First-principles data

triclinic Mo16 O44 Y1 [P1]
functional: r2SCAN+U
shear modulus: 27 GPa
Young's modulus: 65 GPa

wurtzite gallium phosphide [P6_3mc]
functional: HSE06
calculated band gap: 2.20 eV
experiment: GaP (P63mc): band gap 2.19 eV (nanostructure, film, 10 K, photoluminescence excitation)

monoclinic In1 Te4 Zr2 [P2/m]
functional: PBEsol
volume: 31.8 Å³ per atom

ZnAl2O4 spinel [Fd-3m], (100) surface, another cut
functional: r2SCAN
remark: may be polar
surface energy: 2.29 J/m²

hexagonal Rb1 S4 Y3 [P6_3/mmc]
functional: r2SCAN
volume: 24.0 Å³ per atom

rhombohedral Ag7 Na6 [R-3m]
functional: r2SCAN+rVV10
energy of formation: -0.01 eV per atom

AgZn2AlTe4 [I-42m]
functional: AMSET without the carriers' screening of phonons (r2SCAN's bands fitted to HSE06's, with spin-orbit coupling)
Seebeck coefficient with 10¹⁹ electrons per cm³ at 900 K by AMSET: -253 μV/K
rate at which polar phonons scatter electrons in the pure crystal at 900 K: 77.3 per ps
share of polar phonons in the pure crystal's scattering of electrons at 900 K: 89 %
conductivity with 10¹⁹ electrons per cm³ at 900 K by AMSET: 118 S/cm

orthorhombic Sn1 Te4 Zr1 [Cmc2_1]
functional: HSE06
calculated band gap: 0.73 eV

rhombohedral Mo2 O11 V2 [R-3m]
functional: r2SCAN+rVV10
net moment: 0.00 μB per atom

hexagonal MoB2 (molybdenum diboride) [P6_3/mmc]
functional: r2SCAN+rVV10
density: 6.86 g/cm³
energy above competing phases: 108 meV/atom
cohesive energy: 6.55 eV/atom
states at Fermi level: 0.17 per eV per atom
experiment: MoB2 (hexagonal, P6/mmm): cohesive energy 6.55 eV per atom (atomization energy from thermochemical data at 298 K); MoB2 (phase not stated): density 7.78 g/cm³ (X-ray density from lattice constants)

monoclinic Ba1 O8 V3 [P2_1/m], temperature: 300, grain: 50, mass of: Ba, mass: 20.0
functional: Boltzmann equation in r2SCAN+U, with Ba's mass set to 20
remark: without scattering by spins
lattice thermal conductivity along b at 300 K by the Boltzmann equation in r2SCAN+U, with one element's mass changed: 2.23 W/(m K)
lattice thermal conductivity along c at 300 K by the Boltzmann equation in r2SCAN+U, with one element's mass changed: 1.01 W/(m K)
mean lattice thermal conductivity in grains of 50 nm at 300 K by the Boltzmann equation in r2SCAN+U, with one element's mass changed: 1.47 W/(m K)

BiInSe3 [P21/m]
functional: r2SCAN+rVV10
lattice thermal conductivity in its best direction at 300 K by the Boltzmann equation in r2SCAN: 1.40 W/(m K)